{"formula": "BiSbSe2Te", "case": "two-dimensional crystal, biaxially strained in plane by +2.25%", "xc": "PET-OMat-S+D3(BJ) (machine-learned potential)", "lowest optical phonon at the zone centre (negative if imaginary) [cm⁻¹]": 46.87}
{"formula": "Ta2O5", "sg": "Pmmn", "case": "at 10 GPa", "xc": "PBEsol", "volume [Å³ per atom]": 13.3, "experimental value": "Ta2O5 (Pmmm) at ambient pressure: volume = 12.73 Å³/atom (diffraction)"}
{"formula": "HfMn6Sn6", "sg": "P6/mmm, no. 191", "case": "under uniaxial strain of +0.75% in the [0001] direction", "xc": "PBEsol", "lattice constant a [Å]": 5.308, "lattice constant c [Å]": 8.880, "density [g/cm³]": 9.352, "mean distance to the nearest neighbour [Å]": 2.701, "shortest distance from Mn to its first shell of neighbours [Å]": 2.654, "longest distance from Mn to its first shell of neighbours [Å]": 2.749, "experimental value": "unstrained HfMn6Sn6 (P6/mmm): a = 5.449, c = 8.977 Å (300 K, neutron powder diffraction)"}
{"formula": "InOCl", "case": "two-dimensional crystal", "xc": "WC", "ionization potential [eV]": 7.67}
{"formula": "Pb2TiSnO6", "sg": "Fm-3m, no. 225", "case": "under uniaxial strain of +1% in the [110] direction", "xc": "PET-MAD-S 1.6 (machine-learned potential)", "energy relative to the unstrained cell [meV/atom]": 0.524, "uniaxial stress, positive in tension [GPa]": 1.361}
{"formula": "CdZnSe2", "sg": "P3m1", "xc": "PBE", "lowest optical phonon at the zone centre (negative if imaginary) [cm⁻¹]": 41.33}
{"formula": "Co2ZrSi2", "sg": "I4/mmm", "case": "-2% biaxial strain in the (110) plane", "xc": "r²SCAN", "density of states within about 0.2 eV of the Fermi level [states/eV per atom]": 0.447, "energy relative to the unstrained cell [meV/atom]": 15.21, "mean in-plane stress, positive in tension [GPa]": -9.425}
{"formula": "TaSi5C5Sn", "sg": "P3m1, no. 156", "xc": "rSCAN", "density of states within about 0.4 eV of the Fermi level [states/eV per atom]": 0.254}
{"formula": "Pb3Zr2O7", "sg": "I4/mmm", "xc": "MACE-MPA-0 (machine-learned potential)", "formation energy [eV per atom]": -2.30}
{"formula": "BiInO3", "sg": "R32, no. 155", "xc": "PBEsol", "volume [Å³ per atom]": 14.6, "experimental value": "BiInO3 (Pna21): volume = 13.99 Å³/atom (diffraction)"}
{"formula": "ordered ZnS0.75Se0.25", "sg": "P3m1, no. 156", "case": "(0001) biaxial strain, ε = +1.5%", "xc": "WC", "computed band gap [eV]": 1.54}
{"formula": "Rh3Si2", "sg": "P-3m1, no. 164", "case": "(10-10) biaxial strain, ε = -3%", "xc": "PBEsol", "lattice constant c [Å]": 4.919, "density [g/cm³]": 9.028, "mean distance to the nearest neighbour [Å]": 2.373, "shortest distance from Rh to its first shell of neighbours [Å]": 2.356, "longest distance from Rh to its first shell of neighbours [Å]": 2.864, "strain normal to the (10-10) plane [%]": 3.234}